| Compound | Symmetry | System | Method | Largest spin moment on one atom [μB] | experimental value |
|---|---|---|---|---|---|
| 2H-MnBaO3 | P63/mmc | - | DFT (r2SCAN) | 2.816 | ordered moment = 1.31 μB (for Mn, 1.7 K, neutron powder diffraction) |
| ordered Ge0.5Si2.5N4 | Pm | C_N center (site 3 of 8), 1 in 16 | DFT (PBEsol) | 0.378 | - |